formula & symmetry & case & theory & remark & result & observed \\
\hline
NiGd & Cmcm & -1.2% [001] uniaxial strain & DFT-PBE & - & lattice parameter along the a axis 3.783 Å; b-axis lattice constant 10.46 Å; c 4.170 Å; ρ$_{calc}$ 8.695 g cm⁻³; average nearest-neighbor distance ⟨d$_{NN}$⟩ 2.737 Å; shortest Gd–neighbor distance in the first coordination shell 2.901 Å & NiGd (Cmcm): a = 3.778, b = 10.365, c = 4.221 Å (diffraction, on the paper's own axes); unstrained NiGd (CrB type, Cmcm): density 8705 kg/m³ (polycrystal) \\
ordered In$_{0.2}$Ga$_{0.8}$As & R3m & - & PET-OMat-S (machine-learned potential) & - & heat of formation -0.29 eV/atom & - \\
NiCo$_4$Si$_{10}$ & R$\bar{3}$m & +4.5% shear deformation between [1$\bar{1}$00] and [0001] & DFT-r2SCAN & - & average nearest-neighbor distance ⟨d$_{NN}$⟩ 2.284 Å; shortest Ni–neighbor distance in the first coordination shell 2.305 Å; longest Ni–neighbour distance in the first coordination sphere 2.362 Å & - \\
InAg$_4$ & P$\bar{6}$m2 & - & r²SCAN+rVV10 & - & heat of formation 0.03 eV/atom & - \\
MgCdSnGeO6 & R3 & +3% biaxial strain in the (0001) plane & PET-OMat-S (machine-learned potential) & - & average volume per atom 11.8 Å³/atom & - \\
ZrTi$_2$VN$_4$ & P2/m & - & PET-OMat-S (machine-learned potential) & - & Hill shear modulus 141.8 GPa; aggregate Young's modulus Y (VRH) 358.1 GPa & - \\
Co$_3$Ti$_3$GeSi$_2$ & P$\bar{6}$ & - & MACE-MPA-0 (machine-learned potential) & - & bulk modulus 186 GPa & - \\
Mn$_4$P & Pm$\bar{3}$m & - & DFT-PBE & not the ground state & net magnetization 2.59 μB/atom & - \\
Hf$_2$SrBaO$_6$ & Cmmm & - & PBE+U & - & average volume per atom 14.5 Å³/atom & - \\
NaLaTiNbO6 & F-43m & - & DFT-PBEsol & - & average volume per atom 12.1 Å³/atom & - \\
PbGeTi$_2$O$_6$ & I4mm & biaxially strained by -3% in the (001) plane & DFT-PBE & - & directionally averaged hole effective mass (harmonic mean) 0.874 m_0; strain-induced change in total energy 14.56 meV per atom; average in-plane normal stress (+ tensile, − compressive) -5.624 GPa & - \\
ordered Si$_{0.5}$Sn$_{0.5}$ & Fm$\bar{3}$m & - & PBE+SOC & doubtful: it includes the strain energy of another functional's geometry & ΔE (vs. Pmma phase) -76.02 meV per atom & - \\
BaSrTi2O6 & R3m & - & PBE+U & doubtful & directionally averaged hole effective mass (harmonic mean) 1.329 m_0 & - \\
V3ReS6Se2 & P3m1 & on the lattice of Mo3ReS6Se2 & PBE+D3(BJ) & - & net magnetization 0.15 μB/atom & - \\
AlTa & P4/mmm & +1% [001] uniaxial strain & DFT-PBEsol & - & frequency of the lowest Γ-point optical mode (negative values denote imaginary frequencies) 212.7 1/cm & - \\
Al2Cu & P-3m1 & - & DFT-PBEsol & without LO-TO splitting & highest optical phonon frequency at Γ 347 1/cm & - \\
Ti5Co11 & P4mm & +1.6% biaxial strain in the (100) plane & PET-OMat-S (machine-learned potential) & - & strain-induced change in total energy 3.262 meV per atom; average in-plane normal stress (+ tensile, − compressive) 2.698 GPa & - \\
MgCu2 & I4/mmm & - & DFT-PBE & - & lattice parameter along the a axis 3.122 Å; ρ$_{calc}$ 5.813 g cm⁻³; average nearest-neighbor distance ⟨d$_{NN}$⟩ 2.596 Å & MgCu2 (Fd-3m): density 5.76 g/cm³ (single crystal, 298 K) \\
ordered W$_{0.5}$Mo$_{0.5}$S$_2$ & - & freestanding sheet & DFT-PBEsol & - & WF 5.67 eV & - \\
Mn & Fm$\bar{3}$m & - & PET-OMat-S (machine-learned potential) & - & Hill shear modulus 60.38 GPa; aggregate Young's modulus Y (VRH) 142.9 GPa; single-crystal elastic constant C11 96.48 GPa; single-crystal elastic constant C12 64.69 GPa; single-crystal elastic constant C44 134.4 GPa; Hill-averaged Poisson ratio 0.184 & Mn (I-43m): shear modulus 76.52 GPa (298 K); Mn (cubic): Young's modulus 201 GPa, Poisson's ratio 0.24 \\
spinel CdIn2O4 & Fd-3m & +0.75% biaxial strain in the (110) plane & DFT-PBE & - & effective mass of electrons 0.15 m_0 & - \\
ordered Mg$_{0.25}$Zn$_{0.75}$Te & I$\bar{4}$2m & +0.8% [110] uniaxial strain & DFT-PBEsol & - & average lateral strain -0.244 % & - \\
Bi$_2$FeAlO$_6$ & R3, no. 146 & - & DFT-PBE & not the ground state; doubtful & directionally averaged hole effective mass (harmonic mean) 5.342 m_0 & - \\
zinc-blende InSb & F$\bar{4}$3m & uniaxial [111] strain of +1%, laterally clamped & DFT-r2SCAN & - & strain-induced change in total energy 0.815 meV per atom; uniaxial stress (+ tensile, − compressive) 0.762 GPa & - \\
Sn$_2$Ni$_3$Mn$_3$ & Pm & +2.4% [100] uniaxial strain & MACE-MPA-0 (machine-learned potential) & - & average volume per atom 14.4 Å³/atom & - \\
CrSnTe$_3$ & - & freestanding sheet & DFT-PBE & - & net magnetization 0.60 μB/atom & - \\
α-AlPO$_4$ & - & biaxially strained by -2.4% in the (11$\bar{2}$0) plane & PBEsol+D3(BJ) & - & calculated electronic band gap 5.85 eV & unstrained AlPO4 (phase not stated): optical gap 8.1 eV \\
GaTlZnO$_4$ & R3m & - & DFT-r2SCAN & - & average volume per atom 12.2 Å³/atom & - \\
TaGaC$_2$ & P6$_3$mc & - & revPBE & - & heat of formation 0.24 eV/atom & - \\
WReO6 & P4/mmm & - & r²SCAN+rVV10 & - & DOS within ~0.2 eV of E$_F$ 0.168 states/eV per atom & - \\
MgZnO2 & P3m1 & +1% biaxial strain in the (0001) plane & DFT-r2SCAN & - & calculated direct gap E$_g$,dir 2.231 eV & MgZnO2 (alloy, P63mc): band gap 4.5 eV (film) \\
SbB$_5$N$_6$ & P$\bar{6}$m2 & constrained to the AlB$_5$N$_6$ lattice & rVV10 & - & DOS within ~0.4 eV of E$_F$ 0.101 states/eV per atom & - \\